Simulation summary

Ba2ZrPbO6 in Fm-3m, No. 225 (+1% biaxial strain in the (111) plane) was studied in GGA-PBEsol, where its volume equals 15.3 Å³/atom.

Within LDA, Ag6InSn in P4/mmm, No. 123 (+3% biaxial strain in the (001) plane) is found to have a volume of 17.4 Å³/atom.

Ta3NbS8 in Imm2, No. 44 was studied in PBE+D3(BJ), where its volume equals 18.4 Å³/atom.

Within GGA-PBEsol, TiNbSi4 in F222, No. 22 (+0.8% uniaxial strain along [100]) is found to have a volume of 14.2 Å³/atom.

Within GGA-PBEsol, Ta2NbC3 in Immm, No. 71 is found to have a volume of 11.0 Å³/atom.

In2AlP3 in P3m1, No. 156 was studied in PET-MAD-S 1.6+D3(BJ) (machine-learned potential), where its volume equals 23.6 Å³/atom.

Within GGA-PBE, MgZn4O5 in R3m (at 5 GPa) is found to have a volume of 12.0 Å³/atom.

Within GGA-PBEsol, SnGe2O6 in C222, No. 21 is found to have a volume of 18.3 Å³/atom.

Within PET-OMat-S (machine-learned potential), Sr2MnReSb4 in I-4m2, No. 119 is found to have a volume of 26.9 Å³/atom.

GaAl4As5 in Cm (-3% uniaxial strain along [001]) was studied in PET-MAD-S 1.6+D3(BJ) (machine-learned potential), where its volume equals 22.1 Å³/atom.

Mg3In2N4 in C2/c, No. 15 was studied in GGA-PBE, where its volume equals 13.8 Å³/atom.

In experiments on LiFePO4 (Pnma), the volume is 10.41 Å³/atom (293 K, diffraction). Within GGA-PBE, lithium iron phosphate in I-4, No. 82 is found to have a volume of 12.4 Å³/atom.

Within GGA-PBEsol, ZrTiSi4 in Amm2, No. 38 (+1.2% biaxial strain in the (001) plane) is found to have a volume of 15.4 Å³/atom.

In experiments on SrSi (Cmcm), the volume is 27.64 Å³/atom (diffraction). Within GGA-PBE, CrB-type strontium monosilicide is found to have a volume of 27.8 Å³/atom.

Within PET-OMat-S (machine-learned potential), GdAs2AlO6 in R3, No. 146 (at 7.5 GPa) is found to have a volume of 12.5 Å³/atom.

In experiments on YGa2 (P6/mmm), the volume is 21.05 Å³/atom (diffraction). Within MACE-MPA-0 (machine-learned potential), YGa2 in P6/mmm is found to have a volume of 21.2 Å³/atom.

Within PBEsol+D3(BJ), Ga3AlP3As in Cm, No. 8 (+3% biaxial strain in the (001) plane) is found to have a volume of 21.4 Å³/atom.

Cs2Ni3P2I2 in Fmm2, No. 42 (at 2 GPa) was studied in PET-OMAD-S+D3(BJ) (machine-learned potential) (remark: doubtful: it relaxed to a cell whose proportions differ from the given one's by over 8%), where its volume equals 23.4 Å³/atom.

Within GGA-PBE, D022 niobium trialuminide in I4/mmm, No. 139 is found to have a volume of 16.0 Å³/atom.

Within PET-OMAD-S (machine-learned potential), LaYAl2O6 in I-42m, No. 121 (+1% biaxial strain in the (100) plane) is found to have a volume of 10.7 Å³/atom.

SnSiO4 in Cmmm, No. 65 (-0.5% biaxial strain in the (010) plane) was studied in SevenNet-l3i5 (machine-learned potential), where its volume equals 10.1 Å³/atom.

Within GGA-PBE, GaAl2NAs2 in P3m1, No. 156 is found to have a volume of 19.0 Å³/atom.

Experimentally, LaNbO4 (C2/c) has a volume of 13.85 Å³/atom (diffraction). lanthanum niobate in P-4m2, No. 115 was studied in PET-MAD-S 1.6 (machine-learned potential), where its volume equals 12.5 Å³/atom.

Ga2AsBi in P3m1, No. 156 (-1% uniaxial strain along [1-100]) was studied in SevenNet-0 (machine-learned potential), where its volume equals 28.1 Å³/atom.